Simulation summary

| compound | symmetry | case | method | electron affinity (EA) [eV] | experiment |
|---|---|---|---|---|---|
| anatase HfO2 | I41/amd | (110) surface, 7.1 Å film | LDA | 3.05 | HfO2 (phase not stated): electron affinity 2.7 eV |
| ordered SrHf0.5Ti0.5O3(100) surface | I4/m, #87 | d_slab = 11.2 Å | PBEsol | 3.22 | - |
| demicheleite-(I) (BiSI) | Pnma | (010) surface, 6.2 Å film | PBE | 3.81 | BiSI (Pnma): electron affinity 4.3 eV (film, nanostructure, UPS ionisation energy minus optical gap) |
| Pb3HgSeTe3 | Amm2 | (010) surface, 12.1 Å film | rSCAN | 3.78 | - |
| beta-N4Si3(0001) surface | - | d_slab = 7.3 Å | LDA | 4.19 | N4Si3 (amorphous): electron affinity 2 eV |
| ordered Sn0.5Si0.5O2(010) surface | Cmmm, #65 | d_slab = 9.7 Å | PW91 | 5.65 | - |
| HfZrSe4 | P21/m | sheet, 2 layers | PBE+D3(BJ) | 5.15 | - |
| HfZrO4 | P21/c | (010) surface, 4.8 Å film | LDA | 3.45 | - |